Computed values

Task: estimate the rSCAN result for caesium auride (Pm-3m, cubic) (+0.5% biaxial strain parallel to (001)).
Answer: volume 39.6 Å³ per atom
In the lab, unstrained CsAu (Pm-3m) shows a volume of 38.60 Å³/atom (293 K, diffraction).